First-principles data

Formula  Space group  System  Theory  Result  lab value
CsCl-type MgAu  -  -  WC  volume 17.6 Å³/atom  volume = 17.31 Å³/atom (diffraction)
PtSnS3Se  Cm  -  RPA@r²SCAN  formation energy -0.51 eV/atom  -
AlLi2NaF6  R-3  -  r²SCAN  mean electron effective mass 0.64 m_e  -
Ba4Ge2SeS7  P1  -  HSE06  calculated band gap 3.28 eV  -
CSi2  P2/m  -  r²SCAN  density 2.924 g/cm³; mean distance to the nearest neighbour 1.880 Å; lattice constant a 5.689 Å; lattice constant b 3.143 Å; lattice constant c 8.684 Å; β of the conventional cell 94.07 °  -
sulvanite-type VCu3Te4  -  -  PBEsol  Poisson's ratio (Hill average) 0.260; longitudinal speed of sound in a polycrystal 3.136 km/s; transverse speed of sound in a polycrystal 1.786 km/s; elastic Debye temperature 203.7 K  -
SnSi2  I41/amd  biaxial ε∥ = -1.5%, (001) plane  PET-OMat-S (machine-learned potential)  volume 24.7 Å³/atom  -
Zn2ZrCd  P4/mmm  using the MgZrZn2 cell parameters  PBEsol  resistivity times mean free path, ρλ (in the basal plane) 11.37 10⁻¹⁶ Ω m²; resistivity times mean free path, ρλ (along c) 13.81 10⁻¹⁶ Ω m²  -